Sc3Ni3As2P (P-62m) by DFT-PBE -> mean atomic volume 15.0 Å³/atom
K4BaS3 (R-3m) by DFT-r2SCAN -> mean atomic volume 32.9 Å³/atom
Na2NiFeO4 (Pc) by r²SCAN+U -> mean atomic volume 10.2 Å³/atom
TiMnPt (P4/nmm) by DFT-r2SCAN -> mean atomic volume 15.3 Å³/atom
ScRh6P4 (P-6) by DFT-r2SCAN -> mean atomic volume 14.0 Å³/atom
MnFe2Sn2O7(OH)3 (Pmn21) by r²SCAN+U -> mean atomic volume 9.6 Å³/atom
VWSi (Pnma) by DFT-r2SCAN -> mean atomic volume 13.7 Å³/atom
Co4MnSe4 (P-42m) by DFT-r2SCAN -> mean atomic volume 19.4 Å³/atom
Sc5NiTl2Sn (Cmcm) by DFT-r2SCAN -> mean atomic volume 21.9 Å³/atom
Tb6OsIr (Amm2) by DFT-r2SCAN -> mean atomic volume 26.8 Å³/atom
EuOs2 (Fd-3m) by DFT-r2SCAN -> mean atomic volume 18.4 Å³/atom
mercuric oxide (P3_112) by r²SCAN+rVV10 -> mean atomic volume 16.8 Å³/atom [measured: HgO (Imm2): volume = 16.13 Å³/atom (diffraction)]
Cs3NbF8 (I-42m) by DFT-r2SCAN -> mean atomic volume 19.3 Å³/atom
BiCdO2I (C2/m) by DFT-PBE -> mean atomic volume 21.9 Å³/atom
Eu2(CN2)F2 (P-3m1) by DFT-r2SCAN -> mean atomic volume 16.5 Å³/atom
Nb9Se (P4/m) by r²SCAN+rVV10 -> mean atomic volume 17.6 Å³/atom
Mn4B3 (C2/c) by DFT-PBE -> mean atomic volume 8.6 Å³/atom
hexagonal Mg2Ni, non-spin-polarized by DFT-r2SCAN -> mean atomic volume 16.7 Å³/atom [measured: Mg2Ni (P6222): volume = 17.17 Å³/atom (diffraction)]
Ba3Sn2O5(OH)4 (C2) by r²SCAN+rVV10 -> mean atomic volume 12.0 Å³/atom
Li5CaEuBi3 (I4mm) by r²SCAN+rVV10 -> mean atomic volume 23.5 Å³/atom
Y4Cu3Ge5 (P-6m2) by DFT-r2SCAN -> mean atomic volume 19.7 Å³/atom
Rb3K2Fe2F9 (C2/c) by r²SCAN+U -> mean atomic volume 17.3 Å³/atom
Cs4NaInTe4 (I222) by DFT-PBE -> mean atomic volume 48.8 Å³/atom
FeZrF6 (P-1) by r²SCAN+U -> mean atomic volume 15.4 Å³/atom